DFT results

Compound  Space group  Theory  Remark  Formation energy [eV/atom]  measured
In₂GaAlAs₄  #160  rSCAN  doubtful: it includes the strain energy of another functional's geometry  -0.4  -
wurtzite CdS  -  optB88-vdW  -  -0.7  formation enthalpy = -34.5 kcal/mol (α, wurtzite, 298 K)
4H-ZnS  -  PBEsol+SOC  doubtful: it includes the strain energy of another functional's geometry  -0.8  ZnS (phase not stated): formation enthalpy = -205 kJ/mol, or -1.06 eV/atom (298 K)
NbSnS₄  #187  DFT (PBE)  doubtful: it includes the strain energy of another functional's geometry  -0.5  -
β-Li3PO4  Pmn21  RPBE  -  -2.2  formation enthalpy = -2096 kJ/mol (powder, 298.15 K, evaluated thermochemical data)
Mo₂NbN₃  #71  WC  doubtful: it includes the strain energy of another functional's geometry  -0.5  -
GeSi₃C₄  #25  DFT-LDA  doubtful: it includes the strain energy of another functional's geometry  0.4  -
W₄Se₅Te₃  #8  PET-OMAD-S+D3(BJ) (machine-learned potential)  -  -0.4  -
Ta₃Ga  #223  DFT (PBEsol)  -  -0.1  -
GaAl₂P₂As  #44  DFT (PBE)  -  -0.5  -
Au2Cu2In3Sn  Pmm2  DFT (r2SCAN)  -  -0.1  -
ZrSiO₄  #113  DFT (r2SCAN)  doubtful: it includes the strain energy of another functional's geometry  -3.1  ZrSiO4 (phase not stated): formation enthalpy = -2023.8 kJ/mol (298 K)